Simulation summary

| crystal | symmetry | case | method | result | experiment |
|---|---|---|---|---|---|
| antifluorite potassium telluride | - | - | PBEsol | unit-cell parameter a 8.068 angstrom; density 2.603 g/cc; mean NN distance 3.494 angstrom | a = 8.152 Å (antifluorite), density = 2.52 g/cm³ (fluorite, pycnometric) |
| ordered Ta0.75Nb0.25 | Fm-3m | - | PBEsol | density 14.98 g/cc; mean NN distance 2.839 angstrom; unit-cell parameter a 6.557 angstrom; average distance between Nb and its 8 nearest neighbours 2.839 angstrom; average distance between Ta and its 8 nearest neighbours 2.839 angstrom | - |
| Ca2Sb | I4/mmm | - | LDA | V/N 29.2 Å³/atom | Ca2Sb (I4mm): volume = 30.04 Å³/atom (diffraction) |
| 3C-silver | - | - | SCC-DFTB (tight binding) | V/N 19.3 Å³/atom | volume = 17.05 Å³/atom (293 K, diffraction) |
| Zr3MoN4 | P-6m2 | - | PBEsol | E_f -1.43 eV per atom | - |
| ordered Mg0.5Zn0.5Te | P-4m2 | -4.5% equibiaxial strain in (001) | PBEsol | Debye temperature (elastic) 183.3 K | - |
| KH | Fm-3m | - | GW (G0W0@PBE) | theoretical VBM–CBM gap 5.95 eV | - |
| zinc-blende ZnSe | - | uniaxially strained by -1% along [111] | PBE | V/N 24.2 Å³/atom | unstrained ZnSe (F-43m): volume = 22.76 Å³/atom (diffraction) |
| cubic cadmium sulphide | F-43m | biaxially strained by -3.6% in the (001) plane, cell otherwise fixed | PBEsol | hole effective mass (harmonic mean over directions) 0.272 m_0; strain energy 28.22 meV/atom; mean biaxial stress (tension positive) -5.409 GPa | unstrained CdS (phase not stated): hole mass = 0.8 m_e (weighted average) |
| CsAu (cesium auride) | Pm-3m | +1.2% equibiaxial strain in (110) | SevenNet-0 (machine-learned potential) | strain energy 0.681 meV/atom; mean biaxial stress (tension positive) 0.211 GPa | - |
| BeZn2S2Se | P3m1 | - | PBEsol | E_f -0.79 eV per atom | - |
| AlB2-type tantalum diboride | - | - | rSCAN | V/N 9.1 Å³/atom | volume = 8.93 Å³/atom (diffraction) |